Simulation summary

We ran HSE06 hybrid DFT on Y2CTe [P6_3/mmc] (remark: without scattering by electrons; metallic, and in good metals electrons carry most of the heat; the lattice part leaves out scattering by electrons, so may be too high) and found that its aa component of the lattice thermal conductivity tensor at 300 K (phonon Boltzmann equation, DFT-HSE06) is 5.17 W/(m K), its BTE-calculated LTC along the b axis at 300 K using HSE06 is 5.17 W/(m K), its phonon thermal conductivity along c at 300 K from Boltzmann transport calculations with the HSE06 hybrid functional is 5.94 W/(m K), its mean lattice contribution to the thermal conductivity at 300 K with all elements monoisotopic (Boltzmann equation, HSE06) is 5.52 W/(m K) and its phonon thermal conductivity in the direction of highest conductivity at 300 K from HSE06 Boltzmann transport calculations is 5.94 W/(m K).
We ran HSE06 hybrid DFT on YSc(BO3)2 [R-3] and found that its aa component of the lattice thermal conductivity tensor at 300 K (phonon Boltzmann equation, DFT-HSE06) is 10.14 W/(m K), its BTE-calculated LTC along the b axis at 300 K using HSE06 is 10.14 W/(m K), its phonon thermal conductivity along c at 300 K from Boltzmann transport calculations with the HSE06 hybrid functional is 8.47 W/(m K), its HSE06 BTE mean free path Λ50 at 50% thermal conductivity accumulation at 300 K is 37.9 nm, its mean lattice contribution to the thermal conductivity at 300 K with all elements monoisotopic (Boltzmann equation, HSE06) is 9.71 W/(m K) and its fraction of the scattering of heat-carrying phonons arising from four-phonon (4ph) processes in an HSE06 Boltzmann transport calculation at 300 K is 4.4 %.
We ran HSE06 hybrid DFT on YMoN3 [C2/c] and found that its aa component of the lattice thermal conductivity tensor at 300 K (phonon Boltzmann equation, DFT-HSE06) is 6.32 W/(m K), its BTE-calculated LTC along the b axis at 300 K using HSE06 is 5.11 W/(m K), its phonon thermal conductivity along c at 300 K from Boltzmann transport calculations with the HSE06 hybrid functional is 9.61 W/(m K), its HSE06 BTE mean free path Λ50 at 50% thermal conductivity accumulation at 300 K is 37.0 nm, its mean lattice contribution to the thermal conductivity at 300 K with all elements monoisotopic (Boltzmann equation, HSE06) is 7.09 W/(m K) and its fraction of the scattering of heat-carrying phonons arising from four-phonon (4ph) processes in an HSE06 Boltzmann transport calculation at 300 K is 3.9 %.
We ran HSE06 hybrid DFT on Ca4Sb2O9 [P-3c1] and found that its aa component of the lattice thermal conductivity tensor at 300 K (phonon Boltzmann equation, DFT-HSE06) is 5.13 W/(m K), its BTE-calculated LTC along the b axis at 300 K using HSE06 is 5.13 W/(m K), its phonon thermal conductivity along c at 300 K from Boltzmann transport calculations with the HSE06 hybrid functional is 4.97 W/(m K), its HSE06 BTE mean free path Λ50 at 50% thermal conductivity accumulation at 300 K is 37.9 nm, its mean lattice contribution to the thermal conductivity at 300 K with all elements monoisotopic (Boltzmann equation, HSE06) is 5.15 W/(m K) and its fraction of the scattering of heat-carrying phonons arising from four-phonon (4ph) processes in an HSE06 Boltzmann transport calculation at 300 K is 4.1 %.
We ran HSE06 hybrid DFT on BeZnSi2As4 [I-42m] and found that its aa component of the lattice thermal conductivity tensor at 300 K (phonon Boltzmann equation, DFT-HSE06) is 45.58 W/(m K), its BTE-calculated LTC along the b axis at 300 K using HSE06 is 45.58 W/(m K), its phonon thermal conductivity along c at 300 K from Boltzmann transport calculations with the HSE06 hybrid functional is 36.59 W/(m K), its HSE06 BTE mean free path Λ50 at 50% thermal conductivity accumulation at 300 K is 435.6 nm, its mean lattice contribution to the thermal conductivity at 300 K with all elements monoisotopic (Boltzmann equation, HSE06) is 44.95 W/(m K) and its fraction of the scattering of heat-carrying phonons arising from four-phonon (4ph) processes in an HSE06 Boltzmann transport calculation at 300 K is 8.5 %.
We ran HSE06 hybrid DFT on SrZnAsF [P4/nmm] and found that its aa component of the lattice thermal conductivity tensor at 300 K (phonon Boltzmann equation, DFT-HSE06) is 4.47 W/(m K), its BTE-calculated LTC along the b axis at 300 K using HSE06 is 4.47 W/(m K), its phonon thermal conductivity along c at 300 K from Boltzmann transport calculations with the HSE06 hybrid functional is 2.67 W/(m K), its HSE06 BTE mean free path Λ50 at 50% thermal conductivity accumulation at 300 K is 19.4 nm, its mean lattice contribution to the thermal conductivity at 300 K with all elements monoisotopic (Boltzmann equation, HSE06) is 3.89 W/(m K) and its fraction of the scattering of heat-carrying phonons arising from four-phonon (4ph) processes in an HSE06 Boltzmann transport calculation at 300 K is 7.4 %.
We ran HSE06 hybrid DFT on Ba3FeNb2O9 [P-3m1] (remark: without scattering by spins, k-mesh untested) and found that its aa component of the lattice thermal conductivity tensor at 300 K (phonon Boltzmann equation, DFT-HSE06) is 3.78 W/(m K), its BTE-calculated LTC along the b axis at 300 K using HSE06 is 3.80 W/(m K), its phonon thermal conductivity along c at 300 K from Boltzmann transport calculations with the HSE06 hybrid functional is 3.44 W/(m K), its mean lattice contribution to the thermal conductivity at 300 K with all elements monoisotopic (Boltzmann equation, HSE06) is 3.69 W/(m K) and its phonon thermal conductivity in the direction of highest conductivity at 300 K from HSE06 Boltzmann transport calculations is 3.92 W/(m K).
As measured, KAlSi3O8 (P-1) has a thermal conductivity of 2.4 W/(m K) (microcline, 298 K) and a thermal conductivity of 2.39 W/(m K) (microcline, bulk mineral average, from water-saturated powder, needle probe). We ran HSE06 hybrid DFT on microcline (KAlSi3O8) and found that its aa component of the lattice thermal conductivity tensor at 300 K (phonon Boltzmann equation, DFT-HSE06) is 2.69 W/(m K), its BTE-calculated LTC along the b axis at 300 K using HSE06 is 2.58 W/(m K), its phonon thermal conductivity along c at 300 K from Boltzmann transport calculations with the HSE06 hybrid functional is 2.21 W/(m K), its HSE06 BTE mean free path Λ50 at 50% thermal conductivity accumulation at 300 K is 4.0 nm, its mean lattice contribution to the thermal conductivity at 300 K with all elements monoisotopic (Boltzmann equation, HSE06) is 2.37 W/(m K) and its fraction of the scattering of heat-carrying phonons arising from four-phonon (4ph) processes in an HSE06 Boltzmann transport calculation at 300 K is 25.8 %.
We ran HSE06 hybrid DFT on Ba3Lu4O9 [R3] and found that its aa component of the lattice thermal conductivity tensor at 300 K (phonon Boltzmann equation, DFT-HSE06) is 1.41 W/(m K), its BTE-calculated LTC along the b axis at 300 K using HSE06 is 1.41 W/(m K), its phonon thermal conductivity along c at 300 K from Boltzmann transport calculations with the HSE06 hybrid functional is 1.64 W/(m K), its HSE06 BTE mean free path Λ50 at 50% thermal conductivity accumulation at 300 K is 6.9 nm, its mean lattice contribution to the thermal conductivity at 300 K with all elements monoisotopic (Boltzmann equation, HSE06) is 1.49 W/(m K) and its fraction of the scattering of heat-carrying phonons arising from four-phonon (4ph) processes in an HSE06 Boltzmann transport calculation at 300 K is 10.6 %.
When holmium oxysulfide [P-3m1] is calculated with HSE06 hybrid DFT, the aa component of the lattice thermal conductivity tensor at 300 K (phonon Boltzmann equation, DFT-HSE06) is 16.52 W/(m K), the BTE-calculated LTC along the b axis at 300 K using HSE06 is 16.52 W/(m K), the phonon thermal conductivity along c at 300 K from Boltzmann transport calculations with the HSE06 hybrid functional is 10.92 W/(m K), the HSE06 BTE mean free path Λ50 at 50% thermal conductivity accumulation at 300 K is 54.0 nm, the mean lattice contribution to the thermal conductivity at 300 K with all elements monoisotopic (Boltzmann equation, HSE06) is 14.69 W/(m K) and the fraction of the scattering of heat-carrying phonons arising from four-phonon (4ph) processes in an HSE06 Boltzmann transport calculation at 300 K is 4.3 %.
We ran HSE06 hybrid DFT on BaZrN2 [P4/nmm] and found that its aa component of the lattice thermal conductivity tensor at 300 K (phonon Boltzmann equation, DFT-HSE06) is 5.67 W/(m K), its BTE-calculated LTC along the b axis at 300 K using HSE06 is 5.67 W/(m K), its phonon thermal conductivity along c at 300 K from Boltzmann transport calculations with the HSE06 hybrid functional is 2.92 W/(m K), its HSE06 BTE mean free path Λ50 at 50% thermal conductivity accumulation at 300 K is 6.5 nm, its mean lattice contribution to the thermal conductivity at 300 K with all elements monoisotopic (Boltzmann equation, HSE06) is 4.78 W/(m K) and its fraction of the scattering of heat-carrying phonons arising from four-phonon (4ph) processes in an HSE06 Boltzmann transport calculation at 300 K is 12.8 %.
We ran HSE06 hybrid DFT on CrTiSbO6 [P4_2nm] (remark: without scattering by spins) and found that its aa component of the lattice thermal conductivity tensor at 300 K (phonon Boltzmann equation, DFT-HSE06) is 19.60 W/(m K), its BTE-calculated LTC along the b axis at 300 K using HSE06 is 19.60 W/(m K), its phonon thermal conductivity along c at 300 K from Boltzmann transport calculations with the HSE06 hybrid functional is 21.85 W/(m K), its mean lattice contribution to the thermal conductivity at 300 K with all elements monoisotopic (Boltzmann equation, HSE06) is 20.56 W/(m K) and its phonon thermal conductivity in the direction of highest conductivity at 300 K from HSE06 Boltzmann transport calculations is 21.85 W/(m K).
When SrHf(BO3)2 [R-3] is calculated with HSE06 hybrid DFT, the aa component of the lattice thermal conductivity tensor at 300 K (phonon Boltzmann equation, DFT-HSE06) is 5.64 W/(m K), the BTE-calculated LTC along the b axis at 300 K using HSE06 is 5.64 W/(m K), the phonon thermal conductivity along c at 300 K from Boltzmann transport calculations with the HSE06 hybrid functional is 3.60 W/(m K), the HSE06 BTE mean free path Λ50 at 50% thermal conductivity accumulation at 300 K is 25.7 nm, the mean lattice contribution to the thermal conductivity at 300 K with all elements monoisotopic (Boltzmann equation, HSE06) is 5.03 W/(m K) and the fraction of the scattering of heat-carrying phonons arising from four-phonon (4ph) processes in an HSE06 Boltzmann transport calculation at 300 K is 7.7 %.
We ran HSE06 hybrid DFT on PbTi2O6 [C2/m] and found that its aa component of the lattice thermal conductivity tensor at 300 K (phonon Boltzmann equation, DFT-HSE06) is 4.59 W/(m K), its BTE-calculated LTC along the b axis at 300 K using HSE06 is 6.84 W/(m K), its phonon thermal conductivity along c at 300 K from Boltzmann transport calculations with the HSE06 hybrid functional is 4.81 W/(m K), its HSE06 BTE mean free path Λ50 at 50% thermal conductivity accumulation at 300 K is 17.2 nm, its mean lattice contribution to the thermal conductivity at 300 K with all elements monoisotopic (Boltzmann equation, HSE06) is 5.39 W/(m K) and its fraction of the scattering of heat-carrying phonons arising from four-phonon (4ph) processes in an HSE06 Boltzmann transport calculation at 300 K is 7.1 %.
When BaTb2O4 [Pnma] is calculated with HSE06 hybrid DFT, the aa component of the lattice thermal conductivity tensor at 300 K (phonon Boltzmann equation, DFT-HSE06) is 3.60 W/(m K), the BTE-calculated LTC along the b axis at 300 K using HSE06 is 7.82 W/(m K), the phonon thermal conductivity along c at 300 K from Boltzmann transport calculations with the HSE06 hybrid functional is 3.16 W/(m K), the HSE06 BTE mean free path Λ50 at 50% thermal conductivity accumulation at 300 K is 30.6 nm, the mean lattice contribution to the thermal conductivity at 300 K with all elements monoisotopic (Boltzmann equation, HSE06) is 4.88 W/(m K) and the fraction of the scattering of heat-carrying phonons arising from four-phonon (4ph) processes in an HSE06 Boltzmann transport calculation at 300 K is 6.6 %.
When LiNiCoF6 [P4_2nm] is calculated with HSE06 hybrid DFT (remark: without scattering by spins), the aa component of the lattice thermal conductivity tensor at 300 K (phonon Boltzmann equation, DFT-HSE06) is 4.53 W/(m K), the BTE-calculated LTC along the b axis at 300 K using HSE06 is 4.53 W/(m K), the phonon thermal conductivity along c at 300 K from Boltzmann transport calculations with the HSE06 hybrid functional is 4.35 W/(m K), the mean lattice contribution to the thermal conductivity at 300 K with all elements monoisotopic (Boltzmann equation, HSE06) is 4.50 W/(m K) and the phonon thermal conductivity in the direction of highest conductivity at 300 K from HSE06 Boltzmann transport calculations is 4.53 W/(m K).
We ran HSE06 hybrid DFT on Y2Te3 [Fddd] and found that its aa component of the lattice thermal conductivity tensor at 300 K (phonon Boltzmann equation, DFT-HSE06) is 2.43 W/(m K), its BTE-calculated LTC along the b axis at 300 K using HSE06 is 2.64 W/(m K), its phonon thermal conductivity along c at 300 K from Boltzmann transport calculations with the HSE06 hybrid functional is 2.43 W/(m K), its HSE06 BTE mean free path Λ50 at 50% thermal conductivity accumulation at 300 K is 64.3 nm, its mean lattice contribution to the thermal conductivity at 300 K with all elements monoisotopic (Boltzmann equation, HSE06) is 2.52 W/(m K) and its fraction of the scattering of heat-carrying phonons arising from four-phonon (4ph) processes in an HSE06 Boltzmann transport calculation at 300 K is 5.7 %.
When Zn5In2S8 [I-4m2] is calculated with HSE06 hybrid DFT, the aa component of the lattice thermal conductivity tensor at 300 K (phonon Boltzmann equation, DFT-HSE06) is 9.82 W/(m K), the BTE-calculated LTC along the b axis at 300 K using HSE06 is 9.82 W/(m K), the phonon thermal conductivity along c at 300 K from Boltzmann transport calculations with the HSE06 hybrid functional is 10.51 W/(m K), the HSE06 BTE mean free path Λ50 at 50% thermal conductivity accumulation at 300 K is 165.2 nm, the mean lattice contribution to the thermal conductivity at 300 K with all elements monoisotopic (Boltzmann equation, HSE06) is 10.23 W/(m K) and the fraction of the scattering of heat-carrying phonons arising from four-phonon (4ph) processes in an HSE06 Boltzmann transport calculation at 300 K is 9.9 %.
When ZnSiAsP [I2_12_12_1] is calculated with HSE06 hybrid DFT, the aa component of the lattice thermal conductivity tensor at 300 K (phonon Boltzmann equation, DFT-HSE06) is 20.10 W/(m K), the BTE-calculated LTC along the b axis at 300 K using HSE06 is 19.93 W/(m K), the phonon thermal conductivity along c at 300 K from Boltzmann transport calculations with the HSE06 hybrid functional is 19.12 W/(m K), the HSE06 BTE mean free path Λ50 at 50% thermal conductivity accumulation at 300 K is 336.3 nm, the mean lattice contribution to the thermal conductivity at 300 K with all elements monoisotopic (Boltzmann equation, HSE06) is 20.38 W/(m K) and the fraction of the scattering of heat-carrying phonons arising from four-phonon (4ph) processes in an HSE06 Boltzmann transport calculation at 300 K is 7.0 %.
When AlN (P63mc) is measured, the thermal conductivity is 2.85 W/(cm K) (2H) and the thermal conductivity is 285 W/(m K) (295 K). We ran HSE06 hybrid DFT on w-aluminium nitride and found that its aa component of the lattice thermal conductivity tensor at 300 K (phonon Boltzmann equation, DFT-HSE06) is 343.39 W/(m K), its BTE-calculated LTC along the b axis at 300 K using HSE06 is 343.39 W/(m K), its phonon thermal conductivity along c at 300 K from Boltzmann transport calculations with the HSE06 hybrid functional is 312.02 W/(m K), its HSE06 BTE mean free path Λ50 at 50% thermal conductivity accumulation at 300 K is 260.1 nm, its mean lattice contribution to the thermal conductivity at 300 K with all elements monoisotopic (Boltzmann equation, HSE06) is 333.25 W/(m K) and its fraction of the scattering of heat-carrying phonons arising from four-phonon (4ph) processes in an HSE06 Boltzmann transport calculation at 300 K is 2.1 %.
We ran HSE06 hybrid DFT on GaAl2N3 [Cm] and found that its aa component of the lattice thermal conductivity tensor at 300 K (phonon Boltzmann equation, DFT-HSE06) is 110.36 W/(m K), its BTE-calculated LTC along the b axis at 300 K using HSE06 is 155.00 W/(m K), its phonon thermal conductivity along c at 300 K from Boltzmann transport calculations with the HSE06 hybrid functional is 116.25 W/(m K), its HSE06 BTE mean free path Λ50 at 50% thermal conductivity accumulation at 300 K is 616.4 nm, its mean lattice contribution to the thermal conductivity at 300 K with all elements monoisotopic (Boltzmann equation, HSE06) is 134.58 W/(m K) and its fraction of the scattering of heat-carrying phonons arising from four-phonon (4ph) processes in an HSE06 Boltzmann transport calculation at 300 K is 1.9 %.
When AgHg2AlTe4 [I-42m] is calculated with HSE06 hybrid DFT, the aa component of the lattice thermal conductivity tensor at 300 K (phonon Boltzmann equation, DFT-HSE06) is 1.22 W/(m K), the BTE-calculated LTC along the b axis at 300 K using HSE06 is 1.22 W/(m K), the phonon thermal conductivity along c at 300 K from Boltzmann transport calculations with the HSE06 hybrid functional is 1.09 W/(m K), the HSE06 BTE mean free path Λ50 at 50% thermal conductivity accumulation at 300 K is 108.3 nm, the mean lattice contribution to the thermal conductivity at 300 K with all elements monoisotopic (Boltzmann equation, HSE06) is 1.18 W/(m K) and the fraction of the scattering of heat-carrying phonons arising from four-phonon (4ph) processes in an HSE06 Boltzmann transport calculation at 300 K is 30.6 %.
When Sr7Pb3N2 [Cmmm] is calculated with HSE06 hybrid DFT (remark: without scattering by electrons; metallic, and in good metals electrons carry most of the heat; the lattice part leaves out scattering by electrons, so may be too high), the aa component of the lattice thermal conductivity tensor at 300 K (phonon Boltzmann equation, DFT-HSE06) is 2.06 W/(m K), the BTE-calculated LTC along the b axis at 300 K using HSE06 is 0.95 W/(m K), the phonon thermal conductivity along c at 300 K from Boltzmann transport calculations with the HSE06 hybrid functional is 1.77 W/(m K), the mean lattice contribution to the thermal conductivity at 300 K with all elements monoisotopic (Boltzmann equation, HSE06) is 1.59 W/(m K) and the phonon thermal conductivity in the direction of highest conductivity at 300 K from HSE06 Boltzmann transport calculations is 2.06 W/(m K).
We ran HSE06 hybrid DFT on strontium indium oxide [Pnma] and found that its aa component of the lattice thermal conductivity tensor at 300 K (phonon Boltzmann equation, DFT-HSE06) is 5.03 W/(m K), its BTE-calculated LTC along the b axis at 300 K using HSE06 is 9.56 W/(m K), its phonon thermal conductivity along c at 300 K from Boltzmann transport calculations with the HSE06 hybrid functional is 4.57 W/(m K), its HSE06 BTE mean free path Λ50 at 50% thermal conductivity accumulation at 300 K is 30.0 nm, its mean lattice contribution to the thermal conductivity at 300 K with all elements monoisotopic (Boltzmann equation, HSE06) is 6.42 W/(m K) and its fraction of the scattering of heat-carrying phonons arising from four-phonon (4ph) processes in an HSE06 Boltzmann transport calculation at 300 K is 5.0 %.